Calculated properties

crystal; symmetry; case; lab value; functional; remark; result
CdMgCl4; -; sheet, +0.8% biaxial strain in its plane; -; DFT-HSE06; -; electron affinity 3.3 eV
trigonal Al4Se3S; P3m1, No. 156; +0.5% [11-20] uniaxial strain; -; PBE+D3(BJ); without LO-TO splitting; top optical phonon 470 cm-1
wurtzite ZnO; P63mc, No. 186; -; volume = 11.80 Å³/atom (diffraction); DFT-PBE; -; volume 12 Å³/atom
orthorhombic TiGe2; Immm, No. 71; -; TiGe2 (TiSi2 type, Fddd): density = 6.69 g/cm³ (X-ray); DFT-r2SCAN; -; "density 6.689 g/cm³; mean distance to the nearest neighbour 2.747 Å; lattice constant a 3.095 Å; lattice constant b 3.540 Å; lattice constant c 8.750 Å; shortest distance from Ti to another atom 2.747 Å"
monoclinic NaAgO2; C2/m, No. 12; under +4.5% shear between [010] and [100]; -; PET-OMat-S (machine-learned potential); -; lowest optical phonon at the zone centre (negative if imaginary) 115.3 cm⁻¹
orthorhombic Ta7WCN5; Amm2, No. 38; -; -; SevenNet-l3i5 (machine-learned potential); -; lowest optical phonon at the zone centre (negative if imaginary) 78.23 cm⁻¹
orthorhombic Ge4Si; Imma, No. 74; ε_biax = -3% in the (001) plane; -; DFT-PBEsol; -; volume 21 Å³/atom
hexagonal CaAgAs; P63/mmc, No. 194; +2% [11-20] uniaxial strain; unstrained CaAgAs (P-62m): volume = 21.32 Å³/atom (diffraction); SevenNet-l3i5 (machine-learned potential); -; volume 23 Å³/atom
tetragonal CoAl3; P4/mmm, No. 123; -; CoAl3 (phase not stated): formation enthalpy = -36.4 kcal/mol (298 K); DFT (LDA); -; energy of formation -0.3 eV/atom
LiVNBr; P-6m2; at 6 GPa; -; PBE+D3(BJ); -; volume 12 Å³/atom
trigonal LiCuB2C2; P-3m1, No. 164; -; -; HSE03; -; calculated smallest direct gap 1.769 eV
cubic perovskite SrSnO3; -; -; SrSnO3 (Pnma): band gap = 4.0 eV (approximate value); DFT-HSE06; -; calculated band gap 2.7 eV
monoclinic W3Ru; P2/m, No. 10; -; -; DFT-PBE; -; volume 16 Å³/atom
Pd3Sn; Pmmn; -; -; DFT-PBEsol; -; "lattice constant a 4.591 Å; lattice constant b 5.714 Å; lattice constant c 4.782 Å; density 11.60 g/cm³; mean distance to the nearest neighbour 2.773 Å; shortest distance from Sn to its first shell of neighbours 2.772 Å"
monoclinic BiSbSeTe2; Cm, No. 8; -; -; PET-OMat-S+D3(BJ) (machine-learned potential); -; lowest optical phonon at the zone centre (negative if imaginary) 40.44 cm⁻¹
rhombohedral Ti2Pt2AlP; R3m, No. 160; -; -; DFT-PBEsol; -; hole mass (harmonic mean over directions) 0.919 m_e
rhombohedral TaMo4; R-3m, No. 166; -; -; DFT-PBEsol; -; volume 16 Å³/atom
Y3Si6N11; P4bm; +2% uniaxial strain along [001]; -; HSE06@PBE; -; calculated band gap 4.4 eV
monoclinic Ta2O5; Cm, No. 8; under +1.5% shear between [100] and [010]; -; DFT (LDA); doubtful: the differences between the cells may be largely numerical noise or rounding; mean electron mass 2.32 m_e
orthorhombic ZrVPt2Si2; Pmn21, No. 31; ferromagnetic; -; DFT-PBE; -; volume 15 Å³/atom
cubic MoC; -; -; -; DFT-PBEsol; -; volume 10 Å³/atom
orthorhombic Hg6SeTe5; Cmmm, No. 65; -; -; DFT-PBEsol; -; density of states within about 0.4 eV of the Fermi level 0.490 states/eV per atom
rhombohedral AgCu3O2; R-3m, No. 166; pressurized to 16 GPa; -; GW (G0W0@PBE); doubtful: the step to a band edge, which was taken from another method's bands, may not hold here; calculated band gap 1.0 eV
hexagonal ReSTe; P63mc, No. 186; -; -; PBE+D3(BJ); -; bulk modulus 59 GPa